GaScO3 (R3c), on the lattice of GaAlO3 by PBE (remark: doubtful) => electron effective mass m* 2.61 m₀
GaAl3 (C2/m), -1.5% biaxial strain in the (001) plane by PBE => V/N 16.9 Å3/atom
Ge7Si3 (R3m), +4.5% uniaxial strain along [0001] by PET-OMat-S (machine-learned potential) => strain energy Es 18.50 meV per atom, uniaxial stress (tension positive) 5.645 GPa
GeSb2S4, sheet, -2.4% uniaxial strain in its plane, at right angles to a shortest lattice vector by rev-vdW-DF2 => strain energy Es 3.126 meV per atom, uniaxial stress as force per unit width (positive for tension) -2.186 N/m
NaPb3 (#123), -1.5% biaxial strain parallel to (110) by LDA (remark: doubtful) => density of electronic states g(E) within roughly 0.2 eV on either side of the Fermi level 0.462 states/eV per atom, Fermi velocity averaged over the Fermi surface 6.174 10⁵ m/s, strain energy Es 0.549 meV per atom, ⟨σ∥⟩ (tension positive) -0.651 GPa
Na2Sn2O3 (#166) by r2SCAN => V/N 18.0 Å3/atom
YFe6Ga6 (#71) by LDA => density of electronic states g(E) within roughly 0.4 eV on either side of the Fermi level 0.677 states/eV per atom, spin polarization ratio near the Fermi energy -24.17 %, highest spin moment of any atom 1.642 μB [measured: YFe6Ga6 (alloy, I4/mmm): ordered moment 1.68 μB (for Fe, 15 K, neutron powder diffraction)]
TiVO4 (I-4m2), +2.4% biaxial strain in the (001) plane by PW91 => density of electronic states g(E) within roughly 0.2 eV on either side of the Fermi level 0.551 states/eV per atom, spin polarization ratio near the Fermi energy 97.28 %, highest spin moment of any atom 0.995 μB
CuCoTiO4 (#74) by vdW-DF-C09 (remark: doubtful: it includes the strain energy of another functional's geometry) => heat of formation -1.95 eV atom⁻¹
PtPdCd2 (#12) by PET-OMAD-S (machine-learned potential) => shear modulus (VRH average) 45.64 GPa, aggregate Young's modulus Y (VRH) 123.3 GPa, νH 0.351, polycrystalline P-wave velocity 3.914 km/s, S-wave velocity of the polycrystalline material 1.874 km/s, elastic Debye temperature θD 244.9 K
CoNi2Si6 (Immm) by LDA => density of electronic states g(E) within roughly 0.2 eV on either side of the Fermi level 0.151 states/eV per atom
Ca2ScNbO6 (#25) by MACE-MPA-0 (machine-learned potential) => lowest q = 0 optical phonon frequency ν_opt (minus sign if imaginary) 57.25 1/cm
FeNbO4 (#65), spin polarization neglected by PBEsol => V/N 10.1 Å3/atom [measured: FeNbO4 (P2/c): volume 10.82 Å³/atom (diffraction)]
AsNbO4 (#65), cell parameters taken from SbNbO4 by PBE => electron effective mass m* 0.42 m₀
Pd2Se3S (#4), -1.5% biaxial strain parallel to (001) by rev-vdW-DF2 => V/N 20.8 Å3/atom
2H-SiC, +0.75% shear, axes [1-100] and [0001] by PBEsol (remark: without LO-TO splitting) => top zone-centre optical mode 826 1/cm [measured: unstrained SiC (3-layer polytype, F-43m): highest zone-centre phonon 795 cm⁻¹ (Raman)]